Simulation summary

Formula, Space group, Case, Method, Computed bandgap energy [eV], measured
Ba2V4Te3O18, C2/c, -, r2SCAN0, 5.31, -
omeiite (OsAs2), Pnnm, geometry: r2SCAN, HSE, 1.27, "optical gap = 0.9 eV (298 K, diffuse reflectance)"
Cs2PdSe8, I41/acd, geometry optimized at the r²SCAN+rVV10 level, PBE0, 2.74, -
Cu4O3, I41/amd, on the r2SCAN structure, r2SCANh, 1.83, "Cu4O3 (paramelaconite, I41/amd): optical gap = 1.75 eV (298 K, approximate, sputtered film, direct allowed transition assumed, Tauc plot)"
2-MnP4, -, geometry: r2SCAN, HSE, 1.54, "MnP4 (monoclinic 8-layer (8L), C2/c): band gap = 0.28 eV (single crystal, thermal gap, twice the resistivity activation energy, resistivity vs temperature)"
Bi2O2Se, I4/mmm, -, HSE, 1.14, -
NZP-type RbTi2(PO4)3, -, -, vdW-DF3-opt2, 2.79, -
cubic perovskite CsCaCl3, Pm-3m, geometry optimized at the r²SCAN+rVV10 level, HISS, 7.51, -
Mg3Al2Si3O12, Ia-3d, geometry: r2SCAN, DD-RSH-CAM, 9.24, "band gap = 8.7 eV (pyrope, 300 K, normal-incidence specular reflectance)"
La4Cu6MnS10, P-1, -, GGA-PBEsol, 1.14, -
Ba6BiB3S12, P21/c, geometry optimized at the r²SCAN+rVV10 level, HISS, 3.83, -
LiSrAl3N4, P-1, -, optB86b-vdW, 2.94, optical gap = 4.7 eV
InAlP2, I-42d, geometry: r2SCAN, "G₀W₀@r2SCAN, plus r2SCAN's shift by spin-orbit coupling", 2.55, "In0.5Al0.5P (zincblende random alloy, F-43m): smallest direct gap = 2.6 eV (film, low-temperature optical absorption)"
Li2In2GeS6, Cc, geometry: r2SCAN, GLLB-SC, 3.80, band gap = 3.45 eV
CsGeI3, R3m, -, HSE06+D3, 0.89, band gap = 1.6 eV
Na2CdSnS4, C2, geometry optimized at the r²SCAN+rVV10 level, mTASK, 3.82, -